{"compound": "monoclinic CuC4N2H4Cl2", "space_group": "C2/m, no. 12", "system": "P = 6 GPa", "method": "r²SCAN+D4", "volume [Å³/atom]": 9.7, "observed": "CuC4N2H4Cl2 (C2/m) at ambient pressure: volume 11.66 Å³/atom (293 K, diffraction)"}
{"compound": "rhombohedral Pb3ZnS3Te", "space_group": "R3m, no. 160", "method": "PBEsol", "lowest optical phonon at the zone centre (negative if imaginary) [cm⁻¹]": 29.24, "mean electronic relative permittivity": 12.31, "long-wavelength refractive index (mean over directions)": 3.509}
{"compound": "CrMn2Ga", "space_group": "Fm-3m", "method": "SOGGA", "remark": "doubtful", "elastic constant C12 [GPa]": 181.9, "elastic constant C44 [GPa]": 130.4, "largest spin moment on one atom [μB]": 0.951, "Poisson's ratio (Hill average)": 0.307, "longitudinal speed of sound in a polycrystal [km/s]": 6.515, "transverse speed of sound in a polycrystal [km/s]": 3.436}
{"compound": "Pd5InP", "space_group": "P4/mmm", "system": "on the lattice of Ni5InP", "method": "PBEsol+DMFT", "largest lasting moment of a d shell in the paramagnet [μB]": 0.000, "largest instantaneous moment of a d shell [μB]": 0.729, "mass enhancement of the quasiparticles": 1.016}
{"compound": "orthorhombic SnGe3Si6", "space_group": "Imm2, no. 44", "method": "LDA", "bulk modulus [GPa]": 83}
{"compound": "cubic TiRuAl2", "space_group": "F-43m, no. 216", "method": "r2SCAN", "hole mass (harmonic mean over directions) [m_e]": 0.593}
{"compound": "CdHfO3", "space_group": "R-3", "method": "PBEsol", "calculated smallest direct gap [eV]": 3.092}
{"compound": "monoclinic Rb4TeSeS4", "space_group": "Cm, no. 8", "method": "r²SCAN+D3(BJ)", "electron effective mass [m_e]": 0.59}
{"compound": "Mg3NBi", "space_group": "Pm-3m", "system": "at 15 GPa", "method": "PBEsol", "volume [Å³/atom]": 14.7}
{"compound": "scheelite-type lutetium orthovanadate", "space_group": "I41/a, no. 88", "system": "(110) in-plane biaxial strain of -0.5%", "method": "PET-MAD-S 1.6 (machine-learned potential)", "volume [Å³/atom]": 11.2, "observed": "unstrained LuVO4 (I41/amd): volume 12.80 Å³/atom (298 K, diffraction)"}
{"compound": "cubic NbNiAl", "space_group": "F-43m, no. 216", "method": "PBEsol", "shear modulus (Hill average) [GPa]": 85.41, "Young's modulus (Hill average) [GPa]": 218.1, "elastic constant C11 [GPa]": 285.9, "elastic constant C12 [GPa]": 101.5, "elastic constant C44 [GPa]": 81.18, "Poisson's ratio (Hill average)": 0.277}
{"compound": "tetragonal YAu2Ge2", "space_group": "I4/mmm, no. 139", "system": "P = 6 GPa", "method": "r²SCAN+SOC", "volume [Å³/atom]": 18.7}
{"compound": "wolframite-type nickel molybdate", "space_group": "P2/c, no. 13", "system": "(001) in-plane biaxial strain of -1%", "method": "PBEsol", "remark": "not the ground state", "volume [Å³/atom]": 10.1}
{"compound": "tetragonal KCd2InSe4", "space_group": "I-42m, no. 121", "system": "(001) in-plane biaxial strain of +2%", "method": "PBEsol", "remark": "doubtful: it relaxed to a cell whose proportions differ from the given one's by over 8%; without LO-TO splitting", "highest zone-center phonon [cm-1]": 215}
{"compound": "hexagonal Zr4Al7B", "space_group": "P-6m2, no. 187", "method": "r2SCAN", "density of states within about 0.4 eV of the Fermi level [states/eV per atom]": 0.326, "highest zone-centre vibration of the computed cell [cm⁻¹]": 483.7}
{"compound": "Ba4CaTe5", "space_group": "I4/mmm", "method": "PBEsol", "lowest optical phonon at the zone centre (negative if imaginary) [cm⁻¹]": 25.18, "mean electronic relative permittivity": 6.402, "long-wavelength refractive index (mean over directions)": 2.530}